Computed values

r2SCAN gives CsH (#187) a lattice parameter a of 4.313 Å and a lattice constant c of 3.935 Å.
r2SCAN predicts that IrPd3Ge2Si2 (#6) has a lattice parameter a of 5.615 Å, a lattice parameter b of 3.510 Å, a lattice constant c of 6.207 Å and an angle between the a and c axes of the conventional cell of 90.43 °.
r2SCAN predicts that PdTl2 (#140) has a lattice parameter a of 6.800 Å and a lattice constant c of 5.849 Å. Experiment gives it a = 6.712, c = 5.748 Å (diffraction).
r2SCAN predicts that a substitutional Li impurity at the Zn site (next to 4 S) in Cd4Zn2S5Te (#156) (1-in-6 replacement) has a lattice parameter a of 4.125 Å, a lattice constant c of 20.33 Å, a mean dopant–neighbour distance over the 4 closest atoms of 2.551 Å and a per-atom volume change ΔV/V0 of 0.319 %.
r2SCAN gives a substitutional Te impurity at the Sb site in ordered In0.8Al0.2P0.6Sb0.4 (#119) (1-in-6 replacement) a lattice parameter a of 4.319 Å, a lattice constant c of 30.62 Å, a mean dopant–neighbour distance over the 4 closest atoms of 2.826 Å and a per-atom volume change ΔV/V0 of 1.262 %.
PBEsol predicts that NiAl2O4 (#141) has a lattice parameter a of 5.706 Å and a lattice constant c of 8.068 Å.
r2SCAN gives ordered PbS0.75Se0.25 (#166) a lattice parameter a of 4.260 Å and a lattice constant c of 41.73 Å.
r2SCAN gives HfTiGe (#157) a lattice parameter a of 7.048 Å and a lattice constant c of 3.695 Å.
r2SCAN predicts that YHfPt4Ga2 (#187) has a lattice parameter a of 4.304 Å, a lattice constant c of 8.909 Å, a crystallographic density Dx of 13.79 g cm⁻³, a ⟨dNN⟩ of 2.664 Å and a minimum atomic pair distance r_min of 2.568 Å.
PBEsol predicts that N substituting for O (site 2 of 3) in SrVP2O8 (C2/m) (1 in 24) has a lattice parameter a of 7.989 Å, a lattice parameter b of 5.168 Å, a lattice constant c of 7.379 Å, an average distance from the impurity site to its closest neighbour of 1.541 Å and a per-atom volume change ΔV/V0 of 0.499 %.
r2SCAN predicts that K substituting for Na in NaAgIn2Te4 (I-4) (1 in 4) has a lattice parameter a of 6.849 Å, a lattice constant c of 12.57 Å, a mean dopant–neighbour distance over the 4 closest atoms of 3.246 Å and a per-atom volume change ΔV/V0 of 1.860 %.
r2SCAN gives a substitutional Ag impurity at the Au site in Pt6AuGa (#123) (1-in-4 replacement) a lattice parameter a of 3.949 Å, a lattice constant c of 7.875 Å, a mean dopant–neighbour distance over the 12 closest atoms of 2.824 Å and a per-atom volume change ΔV/V0 of -0.124 %.
r2SCAN predicts that NiCu2Al2 (#8) has a lattice parameter a of 8.232 Å, a lattice parameter b of 3.506 Å, a lattice constant c of 5.873 Å, a crystallographic density Dx of 6.519 g cm⁻³, a ⟨dNN⟩ of 2.494 Å and an angle between the a and c axes of the conventional cell of 133.9 °.
r2SCAN gives Ta2Pd9Ga (#123) a lattice parameter a of 3.922 Å and a lattice constant c of 11.79 Å.
PBEsol predicts that Ni substituting for Co (next to 4 Sc and 4 Zr) in Sc2ZrCo3 (P-3m1) (1 in 18) has a lattice parameter a of 4.393 Å, a lattice constant c of 10.75 Å, a mean dopant–neighbour distance over the 8 closest atoms of 2.712 Å and a per-atom volume change ΔV/V0 of 0.141 %.
r2SCAN gives a substitutional Cd impurity at the Si site in beta-MoSi2 (#180) (1-in-18 replacement) a lattice parameter a of 4.653 Å, a lattice constant c of 6.562 Å, a mean dopant–neighbour distance over the 10 closest atoms of 2.702 Å and a per-atom volume change ΔV/V0 of 2.544 %.